Simulation summary

1. half-Heusler NiZnSb: r2SCAN shear modulus 41 GPa, Young's modulus 110 GPa
2. NbNi4IrCuTe2 in C2/m: r2SCAN bulk modulus 112 GPa
3. K3YRh2Te6 in No. 12: HSE06 calculated least direct gap 1.43 eV, calculated band gap with spin-orbit coupling 0.76 eV
4. Y2ScIrO6 in No. 14, Ca substitutional on Y: the study of a defect (r²SCAN, along one configuration coordinate) room-temperature width of the acceptor's emission band 0.56 eV, defect's Huang-Rhys factor 8.7
5. Zn4Ta2O9 in P-3c1: HSE06 volume 11.0 Å³/atom
6. Pt4ZnGa4Si3 in No. 160: r2SCAN density 10.00 g/cm³, energy above competing phases 13 meV/atom, cohesive energy 4.68 eV/atom, states at Fermi level 0.35 per eV per atom
7. CoNi7Si8 in No. 2, (001) surface, no spin: r2SCAN work function 4.79 eV
8. Sn2GeS3 in No. 62: r²SCAN+rVV10 density 4.80 g/cm³, energy above competing phases 20 meV/atom
9. orthorhombic ZnSnN2 in Pna21, interstitial H: r2SCAN (remark: in a cell of 16 atoms, may include the filling of a band) binding energy of one added H atom -1.13 eV
10. ordered BiHf15.5Ti5.5O44 in No. 1: r2SCAN energy above competing phases 41 meV/atom
11. CsCuNpS3 in No. 63: r2SCAN (remark: the magnetic order is undecided) net magnetic moment 0.50 μB/atom
12. HfO2 in Pbca, (100) surface: r2SCAN surface energy 1.59 J/m2
13. NaTa4Ni20Cu4Te4 in No. 123: r²SCAN+rVV10 volume 14.5 Å³/atom
14. CaCu2SnSe4 in No. 82: r2SCAN shear modulus 13 GPa, Young's modulus 35 GPa
15. KPd2 in No. 227: r2SCAN volume 19.9 Å³/atom
16. LiMg2MnN4 in No. 31, no spin: r²SCANh calculated band gap 1.74 eV
17. Mg2TiO4 (magnesium orthotitanate) in No. 74: HSE06 formation energy -2.99 eV/atom; vs expt.: Mg2TiO4 (Fd-3m): formation enthalpy -2165 kJ/mol (298 K)
18. Dy6OsO12 in No. 148: r²SCAN+rVV10 (remark: 4f moments left out; the magnetic order is undecided) largest atomic moment 0.91 μB, magnetisation 0.09 T, lead of parallel spins over the best other order 1 meV per magnetic atom
19. Al3SbTe3 in Pmn21: derived from HSE06, and from the study of doping limits (r²SCAN+rVV10, against HSE06's band edges) span between the two doping limits 0.70 eV
20. V5O9 in No. 2: r2SCAN bulk modulus 123 GPa
21. SrBeF4 (strontium fluoroberyllate) in No. 14, ion: Mn2+, site: Sr: a hybrid's calculation of manganese's light (HSE06 ΔSCF on r²SCAN+U's structure, scaled to measurement) energy of Mn²⁺'s emission 2.44 eV
22. NiPt in No. 10: r2SCAN shear modulus 89 GPa, Young's modulus 236 GPa
23. Zr2V2O in No. 227: PBEsol volume 14.5 Å³/atom
24. AgCuVO4 in No. 62: r2SCAN volume 11.9 Å³/atom